Calculated properties

formula, space group, system, theory, mean atomic volume [Å³ per atom], measured
Cu₃AgO₂, "Cmce, No. 64", +2% uniaxial strain along [100], PBEsol, 14, -
rutile RuO₂, -, -, PBEsol, 10, volume 10.45 Å³/atom (diffraction)
W₃NbS₈, "P6̄m2, No. 187", at 1 GPa, PBE+D3(BJ), 17, -
HfTi5N6, P-6m2, -, r2SCAN, 10, -
Ga₂S₂Te, "I4₁md, No. 109", -, SevenNet-0 (machine-learned potential), 27, -
TiSnS4, P-3m1, -1.6% biaxial strain in the (0001) plane, LDA, 19, -
GaAl2P3, P3m1, -, GFN1-xTB (tight binding), 22, -
wurtzite ZnO, -, +1.5% uniaxial strain along [0001], PET-OMAD-S (machine-learned potential), 12, "unstrained ZnO (P63mc): volume 11.90 Å³/atom (293 K, diffraction)"
NbZrN₂, "R3̄m, No. 166", -, PET-OMat-S (machine-learned potential), 12, -
SnO₂, "P6₂22, No. 180", -, MACE-MPA-0 (machine-learned potential), 23, SnO2 (P42/mnm): volume 11.91 Å³/atom (diffraction)
BaZn, Pm-3m, -, revPBE, 36, -
SiC, "Amm2, No. 38", +3% biaxial strain in the (001) plane, PBE, 12, unstrained SiC (R3m): volume 10.33 Å³/atom (diffraction)
ordered In₀.₅Ga₀.₅AlS₃, "Cm, No. 8", -, PBE, 21, -
ordered Ge₀.₃₇₅Si₀.₆₂₅, "Cmm2, No. 35", -, CHGNet 0.3.0 (machine-learned potential), 22, -
Co₄NbTi, "Pmma, No. 51", -, PBEsol, 12, -
ZrPtGe, F-43m, at 2 GPa, PET-MAD-S 1.6 (machine-learned potential), 19, "ZrPtGe (Pnma) at ambient pressure: volume 16.91 Å³/atom (295 K, diffraction)"
NaLiO, "P4/nmm, No. 129", -1.6% biaxial strain in the (001) plane, WC, 10, -
PbCr₃P, "P4̄2₁m, No. 113", -, PET-OMat-S (machine-learned potential), 16, -
Au₄O₃S₃, "C2, No. 5", -, PET-OMAD-S (machine-learned potential), 17, -
MnZnF₅, "C2/c, No. 15", -, PBE+U, 13, -
InI, "Fm3̄m, No. 225", -, r2SCAN, 42, InI (Cmcm): volume 37.20 Å³/atom (diffraction)
Ga₂In₂N₃As, "Pmm2, No. 25", +0.5% biaxial strain in the (100) plane, PBEsol, 16, -
CrNb₃Hf₃N₇, "Cm, No. 8", +1.5% biaxial strain in the (010) plane, LDA, 11, -
PdNi6AuIn4, Pmm2, -, SevenNet-0 (machine-learned potential), 17, -